DFT results

With MACE-MPA-0 (machine-learned potential), we obtain for Cu$_{2}$ZnY$_{2}$Se$_{5}$ (space group Cm) (remark: without LO-TO splitting) a maximum zone-center phonon frequency (no LO-TO splitting) of 235 cm⁻¹.
With PBEsol, we obtain for Sr$_{2}$LuWO$_{6}$ (space group C2/m) (remark: without LO-TO splitting) a maximum zone-center phonon frequency (no LO-TO splitting) of 799 cm⁻¹.
Calculations on Sc3In3GaN7 (space group R3m) (+1% biaxial strain in the (0001) plane, other dimensions held) with PBEsol (remark: without LO-TO splitting) yield a maximum zone-center phonon frequency (no LO-TO splitting) of 619 cm⁻¹.
With PET-OMat-S (machine-learned potential), we obtain for hexagonal Pt$_{2}$Si (remark: without LO-TO splitting) a maximum zone-center phonon frequency (no LO-TO splitting) of 380 cm⁻¹.
Calculations on MgZr$_{2}$Al (space group P4/mmm) with PBEsol (remark: without LO-TO splitting) yield a maximum zone-center phonon frequency (no LO-TO splitting) of 299 cm⁻¹.
Calculations on LaAlTe$_{2}$ (space group Pm) with PBEsol (remark: without LO-TO splitting) yield a maximum zone-center phonon frequency (no LO-TO splitting) of 279 cm⁻¹.
Calculations on NbIrGe (space group P$\bar{6}$m2) with vdW-DF-cx (remark: without LO-TO splitting) yield a maximum zone-center phonon frequency (no LO-TO splitting) of 258 cm⁻¹.
Measurements on unstrained SiC (3C (zinc blende), F-43m) find a highest zone-centre phonon of 797.5 cm⁻¹ (292 K, FTIR reflectance). Calculations on beta-SiC (+0.5% biaxial strain parallel to (111)) with EDIP (force field) (remark: without LO-TO splitting) yield a maximum zone-center phonon frequency (no LO-TO splitting) of 1092 cm⁻¹.
With MACE-MPA-0 (machine-learned potential), we obtain for antiperovskite Ti$_{3}$InN (remark: without LO-TO splitting) a maximum zone-center phonon frequency (no LO-TO splitting) of 367 cm⁻¹.
Measurements on S (orthorhombic S8, Fddd) find a highest zone-centre phonon of 470 cm⁻¹ (powder, Raman). Calculations on S (space group Cmme) with r2SCAN+D3(BJ) (remark: without LO-TO splitting) yield a maximum zone-center phonon frequency (no LO-TO splitting) of 749 cm⁻¹.
With rVV10, we obtain for SnTe (space group R$\bar{3}$m) (-0.75% biaxial strain parallel to (0001)) (remark: without LO-TO splitting) a maximum zone-center phonon frequency (no LO-TO splitting) of 156 cm⁻¹.
Calculations on CrB-type ScSi (space group Cmcm) (at 2.5 GPa) with r2SCAN (remark: without LO-TO splitting) yield a maximum zone-center phonon frequency (no LO-TO splitting) of 408 cm⁻¹.
With PBEsol, we obtain for AgPt$_{2}$Zn (space group I$\bar{4}$m2) (remark: without LO-TO splitting) a maximum zone-center phonon frequency (no LO-TO splitting) of 193 cm⁻¹.
Calculations on LiCdBi (space group F$\bar{4}$3m) with LDA (remark: without LO-TO splitting) yield a maximum zone-center phonon frequency (no LO-TO splitting) of 219 cm⁻¹.
With r2SCAN, we obtain for FrLiMgTeSe (space group C222$_{1}$) (remark: without LO-TO splitting) a maximum zone-center phonon frequency (no LO-TO splitting) of 376 cm⁻¹.
Calculations on YTaAs (space group I4/mmm) (+1.5% biaxial strain parallel to (001)) with PET-OMAD-S (machine-learned potential) (remark: without LO-TO splitting) yield a maximum zone-center phonon frequency (no LO-TO splitting) of 205 cm⁻¹.